Calculated properties

crystal  space group  system  expt.  functional  result
cubic perovskite KZnF$_3$  Pm$\bar{3}$m, #221  ε = -2.4% along [001], all other strain components zero  unstrained KZnF3 (Pm-3m): electronic permittivity = 2.17 (single crystal, infrared reflectivity at room temperature), refractive index = 1.53 (at 589 nm)  r²SCAN  frequency of the lowest Γ-point optical mode (negative values denote imaginary frequencies) 139.1 cm-1; relative permittivity ε$_r$ (electronic contribution, averaged over directions) 2.280; mean long-wavelength refractive index 1.510; birefringence n$_∥$ − n$_⊥$ relative to the optic axis -0.001
O3 Pb1 Si1  Pm$\bar{3}$m, #221  +1.6% biaxial strain parallel to (111)  -  PBE+SOC  direction-averaged hole mass m$_h$ (harmonic mean) 0.500 m_0